DFT results

TiPO$_3$F$_3$ (No. 2); r²SCAN+rVV10; mass density 3.01 g/cm^3; decomposition energy (negative if stable) 15 meV per atom; E$_{coh}$ 5.53 eV atom⁻¹
Zr$_2$Cd$_4$O (No. 166); r2SCAN meta-GGA; volume per atom 19 Å³/atom
Pb7Hg3S10 (C2/m); r²SCAN+rVV10; net spin moment 0.0 Bohr magnetons per atom
CaNb$_2$O$_4$ (No. 58); r2SCAN meta-GGA; mass density 5.48 g/cm^3; decomposition energy (negative if stable) 53 meV per atom; E$_{coh}$ 6.63 eV atom⁻¹
Li$_2$FeSiO$_4$ (No. 4); HSE06 hybrid DFT; theoretical min. direct gap 3.65 eV; mass density 3.21 g/cm^3
antifluorite K$_2$ReBr$_6$; r2SCAN meta-GGA; largest site-resolved magnetic moment 1.98 μB; net magnetization 0.00 T; energy by which FM order is favored over the best competing order -17 meV per magnetic atom
Ta$_4$PtB$_4$ (No. 59); DFT (PBE); net spin moment 0.0 Bohr magnetons per atom
V$_2$W$_2$GeC$_3$ (No. 187); r2SCAN meta-GGA; mass density 10.86 g/cm^3; decomposition energy (negative if stable) 91 meV per atom; E$_{coh}$ 6.77 eV atom⁻¹; total density of states (TDOS) at E$_F$ 0.55 per eV per atom
NaLiCO$_3$ (No. 174); r2SCAN meta-GGA; volume per atom 11 Å³/atom; vs measured: NaLiCO3 (P1): volume 10.78 Å³/atom (295 K, diffraction)
ScNiGe (No. 62); r2SCAN meta-GGA; volume per atom 15 Å³/atom
UCu$_2$P$_2$ (No. 164); r2SCAN meta-GGA; net spin moment 0.0 Bohr magnetons per atom
CeNi9Si4 (I4/mcm), compare: elements; DFT-LDA; DFT-LDA atomic volume 11.70 Å³/atom; LDA formation energy -0.648 eV atom⁻¹; maximum local magnetic moment (LDA) 0.00 μB; vs measured: volume 12.59 Å³/atom (diffraction)
Hg3Te2I2 (I213); r²SCAN+rVV10; mass density 7.40 g/cm^3; decomposition energy (negative if stable) -46 meV per atom; E$_{coh}$ 1.73 eV atom⁻¹; vs measured: Hg3Te2I2 (phase not stated): density 7.08 g/cm³ (powder)
FeNiBe$_4$ (No. 123); r2SCAN meta-GGA; shear modulus 119 GPa; Young's modulus of elasticity 282 GPa
Y$_3$GaS$_6$ (No. 36); r2SCAN meta-GGA; mass density 3.83 g/cm^3; decomposition energy (negative if stable) -8 meV per atom; E$_{coh}$ 5.31 eV atom⁻¹
MgVReO₇ (R3); r²SCAN+U; mass density 3.38 g/cm^3; decomposition energy (negative if stable) 82 meV per atom
CsLiS (No. 64); r²SCAN+rVV10; volume per atom 28 Å³/atom
SrCuSi$_2$O$_6$ (No. 2); r²SCAN+rVV10; heat of formation -2.7 eV atom⁻¹
Pb$_4$Y$_3$F$_{17}$ (No. 148); r²SCANh; volume per atom 14 Å³/atom
Sm2MgPtO6 (P21/c); DFT (PBE) (remark: 4f moments left out); net spin moment 0.0 Bohr magnetons per atom
Rb$_2$MnSe$_2$ (No. 72); r2SCAN meta-GGA; heat of formation -1.3 eV atom⁻¹
Mn$_5$Co$_3$As$_4$ (No. 6); r2SCAN meta-GGA; heat of formation -0.3 eV atom⁻¹
MnFeF$_6$ (No. 14); r²SCAN+U; mass density 3.67 g/cm^3; decomposition energy (negative if stable) 3 meV per atom
CsNa$_2$ (No. 141); r2SCAN meta-GGA; heat of formation 0.1 eV atom⁻¹